Calculated properties

When AgAuSn<sub>2</sub> (space group No. 164) is calculated with PW91, the density of states within about 0.2 eV of the Fermi level is 0.378 states/eV per atom and the mean Fermi velocity is 10.19 10⁵ m/s.
We ran r²SCAN on Y3Sc3FeSb2 (space group Amm2) and found that its formation energy is -0.61 eV per atom.
We ran GGA-PBE on ScAuGe (space group F-43m) and found that its volume is 20.7 Å³ per atom. In the lab, ScAuGe (P63mc) shows a volume of 18.34 Å³/atom (diffraction).
We ran PBE+D3(BJ) on HfZrS4 (space group P2/m) (+1% biaxial strain in the (100) plane) and found that its volume is 22.1 Å³ per atom.
We ran GGA-PBE on Ga<sub>3</sub>Pb<sub>2</sub>S<sub>2</sub> (space group No. 166) (remark: doubtful: it includes the strain energy of another functional's geometry) and found that its formation energy is 0.06 eV per atom.
When CdCl<sub>4</sub>Ni (space group No. 12) (uniaxially strained by -1.2% along [010]) is calculated with PBE0, the computed band gap is 5.08 eV.
When ordered Ta<sub>0.5</sub>Nb<sub>0.5</sub>N (space group No. 156) (at 20 GPa) is calculated with GGA-PBEsol, the volume is 11.9 Å³ per atom.
We ran PET-OMAD-S (machine-learned potential) on Cu<sub>3</sub>Ni<sub>3</sub>Sn<sub>2</sub> (space group No. 25) (applied [010]–[001] shear of +4.5%) and found that its energy relative to the unstrained cell is 3.279 meV/atom and its shear stress is 1.995 GPa.
We ran r²SCAN on Bi<sub>2</sub>GeSb<sub>2</sub>Te<sub>7</sub> (space group No. 164) (remark: doubtful: it includes the strain energy of another functional's geometry) and found that its formation energy is -0.16 eV per atom.
We ran MACE-MPA-0 (machine-learned potential) on ordered In<sub>0.5</sub>Ga<sub>0.5</sub>P<sub>0.5</sub>As<sub>0.5</sub> (space group No. 160) (+1.5% biaxial (0001) strain at constant perpendicular cell length) and found that its lowest optical phonon at the zone centre (negative if imaginary) is 60.34 cm⁻¹.
When SrPbSn2O6 (space group I-42m) is calculated with MACE-MPA-0 (machine-learned potential), the volume is 13.8 Å³ per atom.
When an isolated sheet of Sc<sub>2</sub>Se<sub>2</sub>Te (both in-plane lattice constants changed by +1.2%) is calculated with PBE+SOC, the mean electron effective mass is 0.83 electron masses.
When CuLa<sub>2</sub>PdSb<sub>4</sub> (space group No. 115) (applied [110]–[001] shear of +3%) is calculated with GGA-PBEsol, the mean distance to the nearest neighbour is 2.903 Å, the shortest distance from Pd to its first shell of neighbours is 2.660 Å and the longest distance from Pd to its first shell of neighbours is 2.671 Å.
When ordered TiCoGe<sub>0.5</sub>Si<sub>0.5</sub> (space group No. 174) is calculated with PET-OMat-S (machine-learned potential), the shear modulus (Hill average) is 84.25 GPa, the Young's modulus (Hill average) is 217.0 GPa, the elastic constant C11 is 269.4 GPa, the elastic constant C12 is 106.2 GPa, the elastic constant C13 is 133.8 GPa and the elastic constant C33 is 249.7 GPa.
We ran GGA-PBE on AsBGaSb (space group No. 160) (at the lattice parameters of InBAsSb) and found that its mean distance to the nearest neighbour is 2.323 Å and its mean distance from the Ga site to its 4 nearest neighbours is 2.604 Å.
When an isolated sheet of gold(I) chloride (AuCl) (both in-plane lattice constants changed by -1%) is calculated with GGA-PBE, the ionization potential is 5.81 eV.
We ran GGA-PBEsol on Hf2Ge2TeO (space group P4mm) (remark: doubtful: it includes the strain energy of another functional's geometry) and found that its formation energy is -0.93 eV per atom.
When HfMg<sub>2</sub>O<sub>6</sub>Si (space group No. 146) is calculated with SevenNet-0+D3(BJ) (machine-learned potential) (remark: without LO-TO splitting), the highest zone-center phonon frequency is 704 cm⁻¹.
We ran GGA-PBEsol on GeIr<sub>3</sub>LaSi (space group No. 191) (remark: doubtful) and found that its density of states within about 0.4 eV of the Fermi level is 0.295 states/eV per atom.
We ran CHGNet 0.3.0 (machine-learned potential) on Ge<sub>2</sub>Pb<sub>2</sub>ScTa (space group No. 5) and found that its volume is 21.9 Å³ per atom.
We ran PET-MAD-S 1.6 (machine-learned potential) on an isolated sheet of tantalum disulfide (TaS<sub>2</sub>) (both in-plane lattice constants changed by -1.5%) (remark: without LO-TO splitting) and found that its highest zone-center phonon frequency is 371 cm⁻¹.
When Bi<sub>4</sub>Se<sub>3</sub> (space group No. 166) is calculated with GGA-PBE (remark: doubtful: it includes the strain energy of another functional's geometry), the formation energy is -0.25 eV per atom.
We ran WC on ordered Mg<sub>0.25</sub>Cd<sub>0.25</sub>Zn<sub>0.5</sub>O (space group No. 6) and found that its formation energy is -1.71 eV per atom.
We ran rev-vdW-DF2 on alpha-BeI2 (space group Ibam) and found that its lowest optical phonon at the zone centre (negative if imaginary) is 43.55 cm⁻¹.